Simulation summary

Tl2HgSiSe4 in I-42m
functional: SevenNet-0 (machine-learned potential)
volume: 28.8 Å³/atom

SbAsV2O8 in P2
functional: LDA
formation energy: -2.01 eV/atom

B31 NiSi, +2.25% strain along [010], no Poisson relaxation
functional: rev-vdW-DF2
density of states within about 0.2 eV of the Fermi level: 0.274 states/eV per atom
energy relative to the unstrained cell: 4.339 meV/atom
uniaxial stress, positive in tension: 5.317 GPa

W2IrCo in I4/mmm
functional: PBEsol
lowest optical phonon at the zone centre (negative if imaginary): 138.6 cm⁻¹
resistivity from phonons at 300 K (in the basal plane): 7.825 μΩ cm
resistivity from phonons at 300 K (along c): 8.686 μΩ cm
electron-phonon coupling constant λ: 0.328
electrons' mean free path at 300 K: 11.48 nm

SrN3I in P21/m
functional: PET-MAD-S 1.6+D3(BJ) (machine-learned potential)
bulk modulus: 35 GPa

Au2In2BiSb in P-4m2, under biaxial strain of +3% in the (001) plane
functional: PET-OMat-S (machine-learned potential)
remark: without LO-TO splitting
highest zone-center phonon: 121 cm-1

L12 Pt3In in Pm-3m, +3.6% strain along [001], no Poisson relaxation
functional: HSE06
calculated band gap: 0.00 eV
observed: unstrained Pt3In (Cu3Au type, Pm-3m): band gap = 0 eV (a metal, no gap)

Cd2MnS3 in P63mc, under biaxial strain of +2% in the (11-20) plane
functional: r2SCAN
remark: not the ground state
volume: 24.7 Å³/atom

Mn2FeGa in F-43m, under biaxial strain of -3% in the (001) plane
functional: HSE12
calculated band gap: 0.00 eV

Ta3Ti2CN4 in P3m1
functional: r2SCAN
density: 11.10 g/cm³
mean distance to the nearest neighbour: 2.191 Å
lattice constant a: 2.948 Å
lattice constant c: 14.04 Å
mean distance from the Ti site to its 6 nearest neighbours: 2.199 Å

NiB in I41/amd
functional: PBEsol
resistivity at 300 K: 31.0 μΩ cm
observed: NiB (Cmcm): resistivity = 50 μΩ cm (295 K)

TiMoGe in Pmm2, fixed TiNbGe cell
functional: TASK
density of states within about 0.2 eV of the Fermi level: 0.480 states/eV per atom

pseudobrookite-type Al2TiO5
functional: PBEsol
static dielectric constant: 14.4

SrZrP2O8 in P-3
functional: HISS+SOC
calculated band gap: 6.46 eV

NbSi5Mo2Ru4 in I4/mmm
functional: r2SCAN+SOC
volume: 13.4 Å³/atom

stannite-type Cu2CdSnS4, +2.4% [001] uniaxial strain
functional: PBE0
calculated smallest direct gap: 1.879 eV
energy relative to the unstrained cell: 1.702 meV/atom
uniaxial stress, positive in tension: 1.091 GPa
observed: unstrained Cu2CdSnS4 (I-42m): band gap = 1.38 eV

CaFe2Al3 in P4/mmm
functional: SevenNet-0 (machine-learned potential)
elastic constant C44: 68.54 GPa
Poisson's ratio (Hill average): 0.299
longitudinal speed of sound in a polycrystal: 5.985 km/s
transverse speed of sound in a polycrystal: 3.206 km/s
elastic Debye temperature: 428.3 K

kotulskite (PdTe) in P63/mmc, +2.4% [1-100] uniaxial strain
functional: r2SCAN
volume: 21.8 Å³/atom
observed: unstrained PdTe (P63/mmc): volume = 21.17 Å³/atom (diffraction)

YTaAl in P4/nmm
functional: HSE06
calculated band gap: 0.00 eV

NaSnCl3 in R3c
functional: PBEsol
volume: 28.2 Å³/atom

RbAgGaF6 in C2
functional: r2SCAN
remark: doubtful: the average over energy may be far from the value at the Fermi level itself, and can even change the other way
density of states within about 0.2 eV of the Fermi level: 0.613 states/eV per atom

ScSbS2F2 in Pmn21
functional: rVV10
volume: 20.5 Å³/atom

ZrCu2Cd in Fm-3m, on the lattice of ZrCu2Ga
functional: PBEsol
remark: without LO-TO splitting
highest zone-center phonon: 234 cm-1

YGaCO in R-3m, -1.5% [1-100] uniaxial strain
functional: r2SCAN
static dielectric constant: 19.0

B3N2P in I-4m2, under biaxial strain of +0.75% in the (110) plane
functional: GFN1-xTB (tight binding)
energy relative to the unstrained cell: 1.563 meV/atom
mean in-plane stress, positive in tension: 4.245 GPa

Pb3Si5 in I-42m
functional: PBEsol
bulk modulus: 56 GPa

ordered CdS0.2Te0.8 in I-4
functional: PBEsol
remark: doubtful
mean electronic relative permittivity: 8.690
long-wavelength refractive index (mean over directions): 2.948

Ge3C in R-3m
functional: PBEsol
elastic constant C33: 227.6 GPa
elastic constant C44: 53.07 GPa
Poisson's ratio (Hill average): 0.243
Vickers hardness (empirical estimate): 8.676 GPa
longitudinal speed of sound in a polycrystal: 5.522 km/s
transverse speed of sound in a polycrystal: 3.216 km/s

LaAu2Zn3 in P6/mmm, fixed LaRh2Zn3 cell
functional: HSE06
calculated band gap: 0.00 eV

Al3PSb2 in I-4m2, pressurized to 6 GPa
functional: PET-OMat-S (machine-learned potential)
mean lattice thermal conductivity at 300 K: 17.84 W/(m K)
lattice thermal conductivity across the c axis at 300 K: 20.36 W/(m K)
mean lattice thermal conductivity at 300 K with a single isotope of each element: 18.00 W/(m K)

Sr3BAsO3 in P63/mmc
functional: r2SCAN+D4
calculated band gap: 2.48 eV

Ca4Mg in I4/m
functional: PET-OMAD-S (machine-learned potential)
elastic constant C44: 16.26 GPa
Poisson's ratio (Hill average): 0.273
longitudinal speed of sound in a polycrystal: 4.508 km/s
transverse speed of sound in a polycrystal: 2.520 km/s
elastic Debye temperature: 251.9 K